Simulation summary

SrLa2Nb2WO12 (P21/c, #14) / r²SCAN / magnetic moment per atom 0.00 Bohr magnetons per atom
InGaSeS (P63mc) / r²SCAN / calculated Kane energy EP of the lowest direct interband transition 3.03 eV
Si28B4C31 (P-43m, #215) / r²SCAN / high-frequency dielectric constant 6.51 / frequency of the lowest Γ-point optical mode 267 cm⁻¹ / ω_max(Γ) with LO–TO splitting 1046 cm⁻¹ / mean wavenumber of the polar vibrational modes 793 cm⁻¹
AuCl (P3221, #154) / DD-r2SCANH with spin-orbit coupling / calculated bandgap 4.97 eV
Cs5NiO2(O2)2 (P-1, #2) / Boltzmann equation in r2SCAN+U / mean relative phonon linewidth at 300 K (BTE, r2SCAN+U) 9.05 %
Ag2MgAl2Se5 (P21, #4) / HSE / calculated smallest direct band-gap energy Eg,dir 2.70 eV
Sn2SbSe (R-3m) / r2SCAN+rVV10 / modulus of rigidity 15 GPa / Young's modulus of elasticity 42 GPa
Fe3RuS8 (P2/m, #10) / r2SCAN+rVV10 / ΔEf -0.59 eV/atom
RbGeF3 (Pna21, #33) / r²SCAN / average volume per atom 19.6 A^3/atom
PdBi4 (Im-3m, #229) / r2SCAN+rVV10 / ΔEf 0.06 eV/atom
LiSrAlSb2 (1 0 2) (P2/m, #10) / r²SCAN / surface energy σ 0.40 J/m²
IrGe (Pnma, #62) / r²SCAN / average volume per atom 15.7 A^3/atom [experiment: volume 15.37 Å³/atom (diffraction)]
CaAl2C2 (I4/mmm, #139) / r²SCAN / ΔEf -0.14 eV/atom
Rb2BiNi3O8 (P-1, #2), temperature: 300 / Boltzmann equation in PET-OMat, on a structure that the potential relaxed and DFT didn't / average phonon thermal conductivity at 300 K from Boltzmann transport with an ML potential 1.49 W/(m·K) / average lattice thermal conductivity without isotope scattering at 300 K from the Boltzmann transport equation with a machine-learned interatomic potential 1.49 W/(m·K) / average phonon linewidth as a percentage of frequency at 300 K from a BTE calculation with a machine learning potential (MLP) 2.60 % / off-diagonal fraction κOD/κL at 300 K (phonon Boltzmann transport, MLFF) 22.00 % / four-phonon scattering fraction for heat-carrying phonons at 300 K (BTE, MLIP) 6.0 % / MFP below which phonons contribute 50% of κ_lat at 300 K (ML potential, BTE) 8.0 nm
Zr6MnFeCo9ZnSn6 (P1) / r²SCAN (remark: the magnetic order is undecided) / max. atomic moment 3.92 μB / net magnetization 0.01 T / abs((N_↑ − N_↓)/(N_↑ + N_↓)) at EF 2 % / min(E_non-FM) − EFM -19 meV per magnetic atom
PF3 (Pc, #7), no spin / r2SCAN+rVV10 / average volume per atom 16.3 A^3/atom
ThPo4Te (Cmcm, #63) / r2SCAN+D4 / magnetic moment per atom 0.00 Bohr magnetons per atom
Zr7NbMo (R3) / r²SCAN / mass per unit volume 7.01 g/cm³ / E_compound − E_competing phases 66 meV per atom / crystal binding energy relative to isolated atoms 5.72 eV/atom / Fermi-level density of states 0.95 per eV per atom
Zr6NbN8 (P4332) / r²SCAN / mass per unit volume 6.72 g/cm³ / E_compound − E_competing phases 34 meV per atom / crystal binding energy relative to isolated atoms 7.02 eV/atom / Fermi-level density of states 0.39 per eV per atom
Li2CdPO3N (Pmn21, #31) / HSE / ΔEf -1.69 eV/atom
Li16Cu3Ag4AuSb8 (P-4m2), (201) surface / r2SCAN+rVV10 / surface energy σ 0.65 J/m²
Hf3InB4 (P-6m2, #187) / r²SCAN / modulus of rigidity 142 GPa / Young's modulus of elasticity 338 GPa
IrBe2Al (3 3 1) (Fm-3m, #225) / GGA-PBEsol / work function Φ 4.57 eV
ordered In0.2Al0.8P (I-4, #82) / r2SCAN+rVV10, at 300 K with vibrations / vibrationally corrected r²SCAN volume at 300 K 21.45 A^3/atom